Simulation summary

Compound & Symmetry & Case & Method & Remark & Result & experiment \\
\hline
CuZrP & P$\bar{6}$2m, no. 189 & - & DFT (PBE) & - & ρ 6.775 g cm⁻³; average nearest-neighbor distance 2.517 angstrom; lattice parameter a 6.560 angstrom; cell length c 3.665 angstrom; average Cu-site bond length (12 nearest neighbors) 2.765 angstrom & - \\
TiCoF$_6$ & Fm$\bar{3}$m, no. 225 & biaxially strained by -4.5% in the (001) plane, cell otherwise fixed & AM05 & not the ground state & magnetic moment per atom 0.38 μB/atom & - \\
Ga$_3$O$_4$ & Fd$\bar{3}$m, no. 227 & ε = +1.6% along [001], all other strain components zero & DFT (PBE) & - & average nearest-neighbor distance 2.055 angstrom; smallest first-neighbour distance of gallium 2.053 angstrom; maximum first-shell Ga–neighbour separation r$_{max}$ 2.075 angstrom & - \\
CuAlTi$_2$ & P4mm, no. 99 & - & AM05 & - & formation energy per atom -0.23 eV per atom & - \\
ordered Si$_{0.5}$Ge$_{0.5}$ & R3m, no. 160 & under biaxial strain of -0.5% in the (0001) plane & PET-MAD-S 1.6 (machine-learned potential) & - & E$_{strained}$ − E$_{unstrained}$ 0.623 meV per atom; average of the two in-plane principal stresses (tension taken as positive) -0.919 GPa & - \\
Nb$_5$TaN$_6$ & Cm, no. 8 & - & r2SCAN meta-GGA & - & ρ 9.294 g cm⁻³; average nearest-neighbor distance 2.215 angstrom; lattice parameter a 10.70 angstrom; lattice constant b 2.904 angstrom; cell length c 8.715 angstrom; β (conventional cell) 105.8 degrees & - \\
1T-NiTe2 & P-3m1 & - & rev-vdW-DF2 & - & N(E) within ~0.2 eV of E$_F$ 0.559 states/eV per atom; average electron speed at the Fermi level 5.775 10⁵ m/s; directionally averaged bare plasma frequency 5.202 eV; ab-plane unscreened plasma frequency 5.288 eV; c-axis unscreened plasma energy 5.025 eV; product of resistivity and electron mean free path, averaged over directions 12.55 10⁻¹⁶ Ω m² & - \\
δ′-NbN & - & - & DFT (PBEsol) & - & ρ 8.403 g cm⁻³; average nearest-neighbor distance 2.215 angstrom; lattice parameter a 2.900 angstrom; cell length c 5.802 angstrom; average Nb-site bond length (6 nearest neighbors) 2.215 angstrom & a = 2.968, c = 5.535 Å (δ (NbN II), hexagonal, X-ray powder diffraction); NbN (phase not stated): density = 8 g/cm³ \\
3C-SiC & F$\bar{4}$3m, no. 216 & under biaxial strain of +2% in the (111) plane & DFT (PBEsol) & - & V/N 10.7 Å^3/atom & unstrained SiC (F-43m): volume = 10.35 Å³/atom (diffraction) \\
Y2FeCo3B4 & C222 & +2.4% uniaxial strain along [001] & PET-OMAD-S (machine-learned potential) & - & E$_{strained}$ − E$_{unstrained}$ 5.984 meV per atom; uniaxial stress σ (positive in tension) 6.847 GPa & - \\
CoPbH3 & Cmcm & at 1 GPa & rVV10 & - & lattice parameter a 3.293 angstrom; lattice constant b 13.77 angstrom; cell length c 5.030 angstrom; ρ 7.838 g cm⁻³; average nearest-neighbor distance 1.497 angstrom; smallest first-neighbour distance of cobalt 1.598 angstrom & - \\
ordered Ge$_{0.5}$Sn$_{0.5}$TiO$_3$ & P4/mmm, no. 123 & - & DFT (PBEsol) & - & bulk modulus B 194 GPa & - \\
RuAl2 & I4/mmm & - & MACE-MPA-0 (machine-learned potential) & - & V/N 13.8 Å^3/atom & - \\
HfSi$_4$C$_5$ & I$\bar{4}$, no. 82 & - & SevenNet-l3i5 (machine-learned potential) & - & bulk modulus B 192 GPa & - \\
ordered MgSn$_{0.5}$Ge$_{0.5}$O$_3$ & Cm, no. 8 & under biaxial strain of +0.8% in the (100) plane & MACE-MPA-0 (machine-learned potential) & - & E$_{strained}$ − E$_{unstrained}$ 0.861 meV per atom; average of the two in-plane principal stresses (tension taken as positive) 1.399 GPa & - \\
NbTiSr$_2$O$_6$ & P4/mmm, no. 123 & under biaxial strain of -1% in the (001) plane & DFT (PBE) & - & lattice strain Δd/d$_0$ of the (001) planes 0.585 % & - \\
Au$_2$Ti & I4/mmm, no. 139 & - & PET-OMat-S (machine-learned potential) & - & V/N 17.1 Å^3/atom & volume = 16.74 Å³/atom (diffraction) \\
rhombohedral RbGeI$_3$ & R3m, no. 160 & under biaxial strain of +3% in the (10$\bar{1}$0) plane & vdW-DF-cx & - & V/N 42.8 Å^3/atom & unstrained RbGeI3 (Pm-3m): volume = 43.07 Å³/atom (diffraction) \\
Sc2O3 & Pna21 & - & HSE06 hybrid DFT & - & calculated band gap 6.00 eV & Sc2O3 (Ia-3): band gap = 5.7 eV \\
3R-TaS$_2$ & - & at a pressure of 2 GPa & rev-vdW-DF2 & - & calculated band gap 0.00 eV & - \\
TaMoS4 & P-6m2 & +1.5% biaxial strain in the (0001) plane & DFT (PBEsol) & - & N(E) within ~0.2 eV of E$_F$ 0.399 states/eV per atom & - \\
CoAgCu3 & I4mm & - & EAM (force field) & without LO-TO splitting & highest Γ-point phonon frequency 260 cm^-1 & - \\
Ge$_5$Si & Imm2, no. 44 & biaxially strained by +1.5% in the (001) plane, cell otherwise fixed & DFT (PBEsol) & - & E$_{strained}$ − E$_{unstrained}$ 5.124 meV per atom; average of the two in-plane principal stresses (tension taken as positive) 2.372 GPa & - \\
NaInO2 & R-3m & +2.4% biaxial strain in the (0001) plane & DFT (PBEsol) & - & electron effective mass m* 0.26 m0 & - \\
ordered In$_{0.8}$Ga$_{0.2}$N & R$\bar{3}$m, no. 166 & - & DFT-LDA & doubtful: the gap is so narrow that the bands may be inverted & hole effective mass (harmonic mean over directions) 0.549 m0 & - \\
GaAlN2 & P3m1 & - & DFT (PBE) & - & Debye temperature from elastic wave velocities 726.9 K & - \\
Mg2SnSiN4 & C2 & +1.2% biaxial strain in the (001) plane & r2SCAN meta-GGA & - & lattice parameter a 10.19 angstrom; lattice constant b 4.758 angstrom; cell length c 9.186 angstrom; ρ 4.237 g cm⁻³; average nearest-neighbor distance 1.899 angstrom; smallest first-neighbour distance of magnesium 2.069 angstrom & - \\
ordered In$_{0.5}$Ga$_{0.5}$P & P3m1, no. 156 & - & DFT (PBE) & - & ρ 4.333 g cm⁻³; average nearest-neighbor distance 2.437 angstrom; lattice parameter a 4.042 angstrom; cell length c 6.677 angstrom; average P-site bond length (4 nearest neighbors) 2.486 angstrom & - \\
Li4GeO4 & P-1 & - & MACE-MPA-0 (machine-learned potential) & - & V/N 10.3 Å^3/atom & Li4GeO4 (Cmcm): volume = 9.60 Å³/atom (diffraction) \\
SnZrBa$_2$Se$_6$ & P4/mmm, no. 123 & - & DFT (PBE) & - & formation energy per atom -1.22 eV per atom & - \\
zinc-blende AlP & F-43m & +2% biaxial strain in the (001) plane, other dimensions held & DFT (PBEsol) & - & ε$_s$ 10.7 & unstrained AlP (F-43m): static permittivity = 9.8 (300 K) \\
cubic BAs & F$\bar{4}$3m, no. 216 & - & PBE+D3 & - & V/N 13.7 Å^3/atom & volume = 13.63 Å³/atom (diffraction) \\